With PBEsol, we obtain for the neutral palladium vacancy in orthorhombic PdPbO₂ (Imma) (32-atom supercell, referenced to the pure elements) a defect formation energy of 1.60 eV. Calculations on the (100) surface plane of monoclinic Al₆Ni₃Co₂Ru (P2/m) (18.1 Å thick layer) with CHGNet 0.3.0 (machine-learned potential) yield a surface energy per unit area of 1.17 J/m^2. With r2SCAN+SOC, we obtain for an iridium substitutional on platinum (site 1 of 2) in tetragonal Cu₃Pt₄ (I4/mmm) (1 out of 20) a mean density of states in a window of roughly ±0.4 eV centred on E_F of 0.812 states/eV per atom. Calculations on the neutral cesium vacancy in tetragonal Cs₂SbOF₅ (I4mm) (supercell size: 36 atoms) with r2SCAN yield a total magnetic moment per cell of 1 Bohr magnetons and a largest local magnetic moment (spin contribution) of 0.280 Bohr magnetons. Calculations on a zinc substitutional on copper in cubic SnCuSb (F4̄3m) (1 out of 8) with r2SCAN yield a cell parameter a of 6.549 angstrom, a mean dopant–neighbour distance over the 8 closest atoms of 2.908 angstrom and an atomic volume change ΔΩ/Ω_0 of 1.606 %. Calculations on triclinic ordered Zn₂Si₂Bi₃Sb₀.₅P₀.₅ (P1) with PET-OMat-S+D3(BJ) (machine-learned potential) yield a polycrystalline shear wave velocity of 1.875 km/s and an elastic Debye temperature θ_D of 204.5 K. Calculations on the (112̄0) surface plane of trigonal RhNaRb₂Cl₆ (P3̄m1) (10.4 Å thick layer) with HSEsol yield a calculated lowest direct band-gap energy E_dir of 3.132 eV. Calculations on a tin substitutional on hafnium in 1T-HfTe₂ (P3̄m1) (1 out of 9) with rVV10 yield a mean density of states in a window of roughly ±0.4 eV centred on E_F of 0.313 states/eV per atom. Calculations on a neutral tellurium interstitial in trigonal AgPt₂Te₃ (P3̄m1) (36-atom supercell, referenced to the pure elements) with r2SCAN+SOC (remark: doubtful: it includes the strain energy of another functional's geometry) yield a defect formation energy of 0.67 eV. With optB88-vdW, we obtain for monoclinic Sr₄SbBr₅ (C2/m) an effective mass of electrons of 0.29 m_0. Calculations on a sulfur substitutional on nitrogen in orthorhombic Nb₂CN (Cmc2₁) (1 out of 8) with r2SCAN-L yield a mean density of states in a window of roughly ±0.4 eV centred on E_F of 0.510 states/eV per atom. With PET-OMAD-S (machine-learned potential), we obtain for neutral antisite platinum on the antimony sublattice in cubic Pt₇Sb (Fm3̄m) (Pt-rich limit, 32-atom supercell) a defect formation energy of 0.41 eV. With r2SCAN, we obtain for a chlorine substitutional on oxygen in rhombohedral InScO₃ (R3̄) (16.7% Cl doping) (remark: doubtful: the moment doesn't fit the electron count, so bands are partly filled on this k-mesh) a total magnetic moment per cell of 0.664 Bohr magnetons and a largest local magnetic moment (spin contribution) of 0.267 Bohr magnetons. With vdW-DF-cx, we obtain for the (10-10) surface of Y2Zn6Ge3 (P-62m) (19.4 Å film) (remark: doubtful: it includes the strain energy of another functional's geometry) a surface energy per unit area of 1.39 J/m^2. With PBEsol, we obtain for MgLa2Ir4Si3 (C222) a mean density of states in a window of roughly ±0.4 eV centred on E_F of 0.531 states/eV per atom. Calculations on neutral antisite copper on the zirconium sublattice in orthorhombic ZrMnCu₂S₄ (Fmm2) (32-atom supercell, referenced to the pure elements) with r2SCAN yield a defect formation energy of 4.61 eV. Calculations on the (100) surface of Ta2WTiC4 (I-4m2) (6.6 Å film) with PBEsol yield a mean density of states in a window of roughly ±0.2 eV centred on E_F of 0.474 states/eV per atom. With r2SCAN, we obtain for a phosphorus substitutional on sulfur (site 2 of 2) in a sheet of ordered InSe₀.₇₅S₀.₂₅ (1 out of 4) a cell parameter a of 4.022 angstrom, a cell parameter along the b axis of 13.92 angstrom, a z_max − z_min of the atomic positions of 5.376 angstrom, a mean dopant–neighbour distance over the 3 closest atoms of 2.523 angstrom and a ΔA_atom/A_atom of 1.140 %. With HSE06, we obtain for a two-dimensional (2D) nanosheet of monoclinic ScGeTe₃ (P2₁/m) (layer count 2) a mean density of states in a window of roughly ±0.2 eV centred on E_F of 0.290 states/eV per atom. Calculations on the (101) surface plane of tetragonal ordered PbS₀.₅Se₀.₅ (I4₁/amd) (10.7 Å thick layer) with HSEsol yield a CBM depth below vacuum of 3.33 eV. With LDA, we obtain for triclinic MoOICl₃ (P1) a cell volume per atom of 21.7 Å³ per atom. With PBEsol, we obtain for a phosphorus substitutional on tellurium (site 1 of 2) in monoclinic Sn₂SrTe₃ (C2/m) (1 out of 15) a substitutional energy of 1.26 eV. Experiment gives Ni (Fm-3m) a volume of 10.94 Å³/atom (diffraction). Calculations on cubic Ni (Fm3̄m) with PBEsol yield a cell volume per atom of 10.4 Å³ per atom. Calculations on tetragonal ordered Ba₂SrAl₀.₅Ga₀.₅O (I4/mmm) with HISS yield a bulk elastic modulus of 37 GPa. With r2SCAN+SOC, we obtain for the (101) surface plane of tetragonal Ga₄Nb₂Ti (I4/mmm) (4.2 Å thick layer) an E_vac − E_F of 4.52 eV. Calculations on monoclinic Sn₂SiSe₂S₂ (Cm) with HSE06 (remark: doubtful: the cells may differ in a second way, such as a distortion that only some of them made, so their differences needn't come from the stated change) yield a calculated bandgap energy of 1.84 eV. With PBEsol, we obtain for monoclinic ordered Hf₀.₅Ti₀.₅Ni (P2₁/m) an E_form of -0.46 eV per atom. With HSE06, we obtain for a (111)-oriented film of ZrRb₂Br₆ (≈12-Å-thick layer with the outermost Rb substituted by Tl, indices in the ordered crystal's lattice basis) a CBM depth below vacuum of 3.71 eV. Calculations on Rb2KCu3P2 (R-3m) with PET-OMAD-S (machine-learned potential) yield a cell volume per atom of 24.4 Å³ per atom. Calculations on a cobalt substitutional on palladium in tetragonal Ni₃PdPtFe₃ (P4mm) (1 out of 4) with PBEsol yield a substitutional energy of 0.01 eV. With PBEsol, we obtain for the neutral zinc vacancy (site 6 of 6) in monoclinic Zn₆S₂SeTe₃ (Cm) (36-atom supercell, referenced to the pure elements) a defect formation energy of 2.01 eV. With SOGGA, we obtain for the (100) surface plane of orthorhombic Pd₃Se₂ (Cmcm) (3.6 Å thick layer) (remark: doubtful: it includes the strain energy of another functional's geometry) a surface energy per unit area of 0.42 J/m^2.